With r2SCAN+U, we obtain for Mn2HF3 in P-421m, no. 113 a largest atomic moment of 4.24 μB, a magnetisation of 0.00 T and a lead of parallel spins over the best other order of -35 meV per magnetic atom. With r2SCAN meta-GGA, we obtain for nickel zirconium fluoride (NiZrF6) in Fm-3m, no. 225 a largest atomic moment of 1.74 μB, a magnetisation of 0.00 T and a lead of parallel spins over the best other order of -3 meV per magnetic atom. With r2SCAN meta-GGA, we obtain for tungsten iron cobalt silicide (W4Fe3Co2Si3) in Amm2, no. 38 a largest atomic moment of 2.33 μB, a magnetisation of 0.59 T, a size of the spin polarisation at Fermi level of 33 % and a lead of parallel spins over the best other order of 8 meV per magnetic atom. With r2SCAN meta-GGA, we obtain for cesium cobalt oxide (CsCoO2) in Fd-3m, no. 227 (remark: the magnetic order is undecided) a largest atomic moment of 2.78 μB, a magnetisation of 0.16 T and a lead of parallel spins over the best other order of -229 meV per magnetic atom. In the lab, CsCoO2 (Cmce) shows an ordered moment of 2.628 μB (for Co, 300 K, neutron powder diffraction). With r2SCAN meta-GGA, we obtain for gadolinium chromium carbide (Gd2Cr2C3) in C2/m, no. 12 (remark: the magnetic order is undecided) a largest atomic moment of 6.97 μB, a magnetisation of 0.05 T, a size of the spin polarisation at Fermi level of 3 % and a lead of parallel spins over the best other order of -9 meV per magnetic atom. With GGA-PBE, we obtain for MnCuSeBr in P4/nmm, no. 129 a largest atomic moment of 3.55 μB, a magnetisation of 0.00 T and a lead of parallel spins over the best other order of -454.5 meV per magnetic atom. With r2SCAN+rVV10, we obtain for Ni3V2O8 in Cmce a largest atomic moment of 1.60 μB, a magnetisation of 0.00 T and a lead of parallel spins over the best other order of -2 meV per magnetic atom. In the lab, it shows an ordered moment of 2.28 μB (single crystal, for Ni, 0.1 K, single-crystal neutron diffraction). Calculations on iron chromium sulfide (FeCr3S6) in R3, no. 146 with r2SCAN meta-GGA yield a largest atomic moment of 3.40 μB, a magnetisation of 0.25 T and a lead of parallel spins over the best other order of -145 meV per magnetic atom. Calculations on lithium manganese tin selenide (Li2MnSnSe4) in I-4, no. 82 with r2SCAN+rVV10 yield a largest atomic moment of 4.27 μB, a magnetisation of 0.00 T and a lead of parallel spins over the best other order of -7 meV per magnetic atom. Calculations on intermetallic Fe2Ir in Cmcm, no. 63 with r2SCAN meta-GGA yield a largest atomic moment of 3.21 μB, a magnetisation of 2.09 T, a size of the spin polarisation at Fermi level of 31 % and a lead of parallel spins over the best other order of 76 meV per magnetic atom. With r2SCAN meta-GGA, we obtain for CsV3Bi4Se in P6/mmm (remark: the magnetic order is undecided) a largest atomic moment of 1.92 μB, a magnetisation of 0.05 T, a size of the spin polarisation at Fermi level of 39 % and a lead of parallel spins over the best other order of -158.1 meV per magnetic atom. With r2SCAN+U, we obtain for barium yttrium cobalt oxide (BaYCo2O5) in P4mm, no. 99 (remark: the magnetic order is undecided) a largest atomic moment of 2.72 μB, a magnetisation of 0.23 T, a size of the spin polarisation at Fermi level of 26 % and a lead of parallel spins over the best other order of -76 meV per magnetic atom. Calculations on lithium nickel chromium oxide (Li3Ni2Cr3O8) in F222, no. 22 with r2SCAN+U yield a largest atomic moment of 2.47 μB, a magnetisation of 0.00 T and a lead of parallel spins over the best other order of -35 meV per magnetic atom. With GGA-PBE, we obtain for sodium germanide (Na2Ge) in P4/nmm, no. 129 a largest atomic moment of 0.17 μB, a magnetisation of 0.05 T, a size of the spin polarisation at Fermi level of 32 % and a lead of parallel spins over the best other order of 4 meV per magnetic atom. Calculations on Mn3Sb2 in Ibam with r2SCAN meta-GGA yield a largest atomic moment of 4.26 μB, a magnetisation of 0.55 T, a size of the spin polarisation at Fermi level of 78 % and a lead of parallel spins over the best other order of -146 meV per magnetic atom. Calculations on lithium iron technetium oxide (LiFeTcO4) in Imma, no. 74 with HSE06 hybrid DFT yield a largest atomic moment of 3.70 μB and a magnetisation of 0.32 T. With r2SCAN+U, we obtain for CoThI4Br2 in C2/m a largest atomic moment of 2.60 μB, a magnetisation of 0.00 T and a lead of parallel spins over the best other order of -2 meV per magnetic atom. Calculations on Mn2CrTaO6 in R3 with r2SCAN meta-GGA yield a largest atomic moment of 4.08 μB, a magnetisation of 0.00 T and a lead of parallel spins over the best other order of -48 meV per magnetic atom. Calculations on LuFeCo in Cmcm with r2SCAN meta-GGA yield a largest atomic moment of 2.69 μB, a magnetisation of 0.86 T, a size of the spin polarisation at Fermi level of 30 % and a lead of parallel spins over the best other order of 128 meV per magnetic atom. With r2SCAN+U, we obtain for CaNi2Cl6 in Fddd a largest atomic moment of 1.69 μB, a magnetisation of 0.23 T and a lead of parallel spins over the best other order of 2 meV per magnetic atom. With GGA-PBE, we obtain for intermetallic VFe2 in I4/mmm, no. 139 a largest atomic moment of 2.10 μB, a magnetisation of 1.06 T, a size of the spin polarisation at Fermi level of 1 % and a lead of parallel spins over the best other order of 50 meV per magnetic atom. With r2SCAN meta-GGA, we obtain for half-Heusler CoMnSb in F-43m, no. 216 a largest atomic moment of 3.68 μB, a magnetisation of 0.73 T, a size of the spin polarisation at Fermi level of 68 % and a lead of parallel spins over the best other order of 25.1 meV per magnetic atom. Experiment gives CoMnSb (F-43m) a saturation moment per atom of 1.4 μB (C1b). Calculations on intermetallic LuZr2Pt2 in P42/mnm, no. 136 with r2SCAN meta-GGA yield a largest atomic moment of 0.06 μB, a magnetisation of 0.02 T, a size of the spin polarisation at Fermi level of 3 % and a lead of parallel spins over the best other order of 0.0 meV per magnetic atom. With rev-vdW-DF2, we obtain for NbSeI in F-43m, no. 216 (remark: the magnetic order is undecided) a largest atomic moment of 0.37 μB, a magnetisation of 0.07 T and a lead of parallel spins over the best other order of 0.0 meV per magnetic atom.